Calculated properties

| compound | space group | case | experiment | functional | remark | volume [Å³ per atom] |
|---|---|---|---|---|---|---|
| Sc₂PdCu | Fm3̄m, no. 225 | - | - | r²SCAN+SOC | - | 17.5 |
| Po3AsP | P2/c | +2.25% biaxial strain in the (100) plane | - | r²SCAN+D3(BJ) | - | 30.3 |
| Ti₃Ru₂Ir | I4/mmm, no. 139 | ordered I4/mmm structure with 67% unlike-atom pairs | - | PET-MAD-S 1.6 (machine-learned potential) | - | 14.7 |
| Cu₂Ag₇ | P3̄1m, no. 162 | pressurized to 3 GPa | - | HSE03 | - | 16.1 |
| PdNiGe | P4/nmm, no. 129 | - | - | HSE06 | - | 13.4 |
| C8H7ClO2Ru | P-1 | - | - | rVV10 | doubtful: the cell isn't fully relaxed | 11.5 |
| GeH₃F₂NOS | P1̄, no. 2 | pressurized to 0.5 GPa | - | rVV10 | - | 12.9 |
| CaCd | Pnma | - | - | LDA | - | 27.5 |
| Ge₆O | P3̄1m, no. 162 | - | - | PBEsol | - | 17.0 |
| Cd3Zn5S6Te2 | P3m1 | - | - | PET-OMAD-S (machine-learned potential) | - | 23.4 |
| Ba₃Ta₂CrO₉ | P3̄m1, no. 164 | - | - | PBEsol | - | 13.0 |
| Cd₃AsCl₃ | Pm, no. 6 | - | Cd3AsCl3 (Pnma): volume 26.93 Å³/atom (diffraction) | GAM | - | 34.7 |